Task: estimate the DFT (r2SCAN) result for ordered SnS1.75Se0.25 (space group #160) (external pressure of 1.5 GPa).
Answer: calculated energy gap 1.25 eV

Task: estimate the WC result for delafossite CuInO2 (space group #166) (+1.2% shear deformation between [0001] and [1-100]).
Answer: calculated minimum direct band gap 0.597 eV

Task: estimate the DFT (PBEsol) result for ZnHgC4N4Se3S (space group P1).
Answer: Debye temperature (elastic) 117.4 K

Q: What does DFT (r2SCAN) give for Ti2CSi (space group P63/mmc)?
A: The lattice constant a is 3.047 Å, the cell parameter along the c axis is 12.79 Å, the density is 4.386 g/cc and the average nearest-neighbor distance is 2.257 Å.
When it is measured, a = 3.047, c = 12.804 Å (powder XRD).

Task: estimate the PBEsol on HSE06 bands with spin–orbit coupling result for LiBSiS4 (space group #82).
Answer: isotropic average of the electron mobility at T = 300 K 177.1 cm²/(V s), electron mobility perpendicular to the c axis at 300 K 159.9 cm²/(V s), μ_n (∥ c, T = 300 K) 211.5 cm²/(V s), μ_p at 300 K (isotropic average) 95.39 cm²/(V s), basal-plane hole mobility at 300 K 82.65 cm²/(V s) and mobility of holes in the c direction at 300 K 120.9 cm²/(V s)

Q: What does DFT (r2SCAN) give for TiNb2RuN4 (space group #25)?
A: The volume per atom is 10.8 Å³ per atom.

Task: estimate the DFT (PBEsol) result for Ba2Pt2SnSbGe4 (space group #38).
Answer: bulk modulus B_0 82 GPa

Task: estimate the DFT (LDA) result for GeSi2 (space group I41/amd) (at 1 GPa).
Answer: calculated energy gap 0.33 eV

Q: What does optB88-vdW give for hexagonal YSi2?
A: The volume per atom is 19.3 Å³ per atom.
Experiment gives YSi2 (P6/mmm) a volume of 17.53 Å³/atom (diffraction).

Q: What does DFT (r2SCAN) give for Sc3In3GaN7 (space group R3m)?
A: The wavenumber of the lowest-lying optical phonon at the Brillouin zone centre (negative if imaginary) is 66.43 cm-1, the direction-averaged optical dielectric constant is 8.758 and the static refractive index n(0) averaged over directions is 2.959.

Q: What does DFT (PBEsol) give for MgAgInSn (space group P3m1)?
A: The calculated energy gap is 0.00 eV.

Q: What does DFT (r2SCAN) give for CsCdAs (space group #12) (remark: without LO-TO splitting)?
A: The maximum zone-center phonon frequency (no LO-TO splitting) is 207 cm-1.